When GeOSe [I2₁2₁2₁] is calculated with DFT-r2SCAN, the energy above hull (E_hull) is 123 meV/atom, the cohesive energy Ec is 4.03 eV atom⁻¹ and the theoretical density is 4.17 g/cm^3.
When ZrRh₄Zn₃ [P4/mmm] is calculated with DFT-r2SCAN, the real part of the dielectric function at 633 nm is 7.5 and the imaginary part of the dielectric constant at a wavelength of 633 nm is 21.
When MnIr₅ [Cm] is calculated with DFT-r2SCAN, the calculated energy band gap is 0.00 eV.
We ran DFT-r2SCAN on ThPa₃O₈ [R3̄m] and found that its EFG Vzz (Th) is 7.54 ×10²¹ V/m², its Th-site field-gradient asymmetry parameter is 0.00, its magnitude of CQ(Th) is 567 MHz and its Th NQR frequency ν_NQR (highest line) is 170 MHz.
We ran r²SCAN+U+rVV10 on In₂TiF₈ [C2/m] and found that its average Bader charge of In is 1.57 e, its average Bader charge of Ti is 2.57 e and its average Bader charge of F is -0.72 e.
When LaAuO [P4/nmm] is calculated with r²SCAN shifted to the HSE06 gap, the calculated E_onset − Eg is 0.51 eV, the direct absorption edge (α = 10 μm⁻¹) is 0.94 eV, the α at 589 nm (direct transitions only) is 34 per μm and the ideal solar conversion efficiency of a 0.5 micron thick PV cell without phonon-assisted absorption is 6.3 %.
When tetratitanium heptaoxide (Ti₄O₇) [P1] is calculated with r²SCAN+U, the bulk modulus is 187 GPa.
When ZnCoF₅ [P1̄] is calculated with r²SCAN+U, the VB1–VB2 splitting in the spin channel of the VBM is 0.23 eV.
We ran DFT-r2SCAN on K2GaNpO6 [Fm-3m] and found that its cell volume per atom is 13.1 Å³ per atom.
When Sc₆CSe₅ [C2/m] is calculated with DFT-r2SCAN, the λ_dip (reflectance) is 540 nm and the minimum reflectance of the dip is 17 %.
We ran DFT-HSE06 on Li₂Zr₂CoIrSn₂ [P4̄m2] and found that its calculated direct band gap is 1.91 eV, its calculated band gap with SOC is 1.39 eV and its calculated Eg^dir (with SOC) is 1.88 eV.
When C₆H₄N₂O₂S [P2₁/c] is calculated with r²SCAN+rVV10, the energy above hull (E_hull) is 356 meV/atom, the cohesive energy Ec is 5.04 eV atom⁻¹ and the theoretical density is 1.64 g/cm^3.
We ran DFT-r2SCAN on LiPdIrF₆ [P3̄1c] and found that its electron effective mass m* is 45.00 mₑ.
When SrCaMgZn [P4mm] is calculated with DFT-r2SCAN, the Sr-4d N(EF) per eV per Sr atom is 0.92, the Ca-3d N(EF) per eV per Ca atom is 0.74 and the Zn-3d N(EF) per eV per Zn atom is 0.006.
When Ca₂ThPuN₄ [P2/m] is calculated with DFT-r2SCAN, the absolute local spin moment on Pu including SOC is 3.52 Bohr magnetons.
We ran r²SCAN+U on Fe₂₃O₂₅ [P1̄] and found that its bulk modulus is 170 GPa. Experiment gives Fe0.92O (alloy, NaCl structure (B1), Fm-3m) a bulk modulus of 147 GPa (298 K, isothermal, hydrostatic in neon, pressure derivative fixed at 4, x-ray diffraction compression).
When LiInP2O7 [P21] is calculated with DFT-r2SCAN, the C44 is 49.0 GPa, the C55 is 35.1 GPa, the C66 is 55.3 GPa, the C15 is -25.6 GPa, the C25 is -23.3 GPa and the C35 is -20.6 GPa.
When Cu₅GeP [P4/mmm] is calculated with DFT-r2SCAN, the reflectivity (450 nm) is 43 %, the reflectivity (550 nm) is 33 %, the reflectivity (633 nm) is 40 % and the reflectivity (650 nm) is 42 %.
When Mg₁₆TaAl₁₂ [R3m] is calculated with DFT-r2SCAN, the plasma frequency ωp is 2.96 eV, the root mean square (RMS) electron velocity on the Fermi surface is 4.03 ×10⁵ m/s, the ρ0 × λ is 26.0 ×10⁻¹⁶ Ω m², the minimum plasma energy ħω_p is 2.91 eV, the plasma frequency along the direction where it is highest is 2.98 eV and the resistivity–mean free path product along the best axis is 24.9 ×10⁻¹⁶ Ω m².
When BaAg₂SiO₄ [I4̄2m] is calculated with r²SCAN+SOC, the valence-band spin-splitting energy is 0.00 meV and the SOC-induced conduction-band spin splitting is 0.00 meV.
When Ti₂MnSi₂ [P4/mbm] is calculated with DFT-r2SCAN, the C11 is 254 GPa, the C12 is 41.4 GPa, the C13 is 106 GPa, the C33 is 200 GPa, the C44 is 137 GPa and the C66 is 115 GPa.
We ran DFT-r2SCAN on Zr₂O [P4₂/mnm] and found that its number of electrons in occupied 4d states per Zr atom is 2.9, its mean energy of the filled zirconium 4d states measured from the Fermi level is -2.18 eV, its number of electrons in occupied 2p states per O atom is 4.8 and its mean energy of the filled oxygen 2p states measured from the Fermi level is -7.28 eV.
We ran DFT-r2SCAN on titanium(IV) oxide (TiO₂) [Pnma] and found that its cell volume per atom is 16.4 Å³ per atom. Experiment gives TiO2 (P42/mnm) a volume of 10.41 Å³/atom (diffraction).
We ran r²SCAN+rVV10 on CaLa3Bi4 [Pm-3m] and found that its Ca-3d N(EF) per eV per Ca atom is 0.26, its La-5d N(EF) per eV per La atom is 0.25, its La-4f N(EF) per eV per La atom is 0.10, its Bi-6s N(EF) per eV per Bi atom is 0.002 and its Bi-6p N(EF) per eV per Bi atom is 0.79.
We ran DFT-r2SCAN on SrSnB₂S₆ [R3̄] and found that its energy above hull (E_hull) is 85 meV/atom, its cohesive energy Ec is 4.35 eV atom⁻¹, its theoretical density is 3.08 g/cm^3 and its formation energy with SOC is -0.831 eV atom⁻¹.
We ran r²SCAN shifted to the HSE06 gap on CuScOTe [P4/nmm] and found that its calculated E_onset − Eg is 0.86 eV, its direct absorption edge (α = 10 μm⁻¹) is 2.48 eV, its α at 589 nm (direct transitions only) is 0.99 per μm and its ideal solar conversion efficiency of a 0.5 micron thick PV cell without phonon-assisted absorption is 12.1 %.
When MnPd₂Cu [I4/mmm] is calculated with DFT-r2SCAN, the real part of the dielectric function at 633 nm is -0.61 and the imaginary part of the dielectric constant at a wavelength of 633 nm is 33.
When HfTi4N4 [I4/m] is calculated with DFT-r2SCAN, the Hf-5d N(EF) per eV per Hf atom is 0.66, the Ti-3d N(EF) per eV per Ti atom is 0.77 and the N-2p N(EF) per eV per N atom is 0.11.
When RbTh₂(PO₄)₃ [C2/c] is calculated with DFT-r2SCAN, the NN P–O separation is 1.52 Å, the NN Th–O separation is 2.36 Å and the NN Rb–O separation is 2.86 Å.
When YVSe₂S₂ [P1̄] is calculated with r²SCAN+rVV10, the C45 is 1.1 GPa, the C46 is -2.4 GPa and the C56 is 0.5 GPa.
When VMoB₂ [Pmc2₁] is calculated with DFT-r2SCAN, the magnitude of CQ(Mo) is 1.21 MHz and the Mo NQR frequency ν_NQR (highest line) is 0.351 MHz.
When SrGeS₃ [C2/m] is calculated with r²SCAN+rVV10, the calculated energy band gap is 2.28 eV.